Simulation summary

Formula; Space group; Case; Method; Result; measured
CaAg2SnSe4; I-42m; on the lattice of CaAg2SnS4; evGW0@r2SCAN; calculated band gap E_g 1.87 eV; -
Zr2As2Te; Immm; -; GGA-PBEsol; calculated band gap E_g 0.00 eV; -
A15 V3Ir; Pm-3n; -; rVV10; volume 13.9 Å³ per atom; volume 13.70 Å³/atom (diffraction)
CaCrF6; R-3m; -; r²SCAN; "ρ_calc 3.701 g/cm^3; average nearest-neighbor distance 1.915 angstrom; unit-cell parameter a 6.909 angstrom; unit cell dimension c 6.709 angstrom; average nearest-neighbor distance at the 12-coordinate Ca site 2.607 angstrom"; -
InO2Tl; Ima2; -; HSE; calculated lowest direct band-gap energy E_dir 2.914 eV; -
Hf3PtS2Se6; P2/m; -0.5% uniaxial strain along [010]; HSE06+D3; volume 23.8 Å³ per atom; -
C4H10N2S4; P21/c; -; r2SCAN+D3(BJ); "shortest center-to-vertex distance in the C coordination polyhedron 1.086 angstrom; d_max from C to its first coordination shell 1.458 angstrom"; -
CaCd2P2; P-3m1; -1% equibiaxial strain in (0001); PBE0@PBE; calculated lowest direct band-gap energy E_dir 2.355 eV; unstrained CaCd2P2 (P-3m1): band gap 1.58 eV (powder, photoluminescence)